Simulation summary

monoclinic Ag₄C₄N₄Te₃S (Pm); r2SCAN; average volume per atom 24.6 A^3/atom
PdPtSn4 (P4/mmm); PBEsol; average volume per atom 22.5 A^3/atom
orthorhombic La₂SnSe₅ (Pbam); MACE-MPA-0 (machine-learned potential); average volume per atom 25.9 A^3/atom
tetragonal ZrTiPd (P4/nmm); BEEF-vdW; average volume per atom 18.3 A^3/atom
rhombohedral Mg₈ScPt₆ (R3̄); r2SCAN; average volume per atom 18.6 A^3/atom
monoclinic As₄TeS₅ (Cm); PET-OMat-S+D3(BJ) (machine-learned potential); average volume per atom 21.9 A^3/atom
cubic Fe₉Se₈ (Fm3̄m); PBEsol (remark: doubtful); average volume per atom 16.3 A^3/atom
antiperovskite InCo₃N; r2SCAN; average volume per atom 11.2 A^3/atom
GaSi2GeC3N (Pm); LDA; average volume per atom 10.7 A^3/atom
tetragonal Ti₂Nb₂MoNi (P4mm); r2SCAN+rVV10; average volume per atom 15.7 A^3/atom
orthorhombic Sc₂Pd₂Ga (Immm); r2SCAN; average volume per atom 18.1 A^3/atom
BeMg2SeS2 (Cm); PET-OMAD-S (machine-learned potential); average volume per atom 20.6 A^3/atom
monoclinic FeSbS (P2₁/c); HSE06; average volume per atom 16.1 A^3/atom [experiment: volume 16.63 Å³/atom (diffraction)]
tetragonal NbZn (P4/nmm); PBEsol; average volume per atom 16.3 A^3/atom
tetragonal CsKPdH₄ (I4̄m2); PBEsol; average volume per atom 21.4 A^3/atom
Li2IrBr6 (R-3); r2SCAN+D3(BJ); average volume per atom 24.1 A^3/atom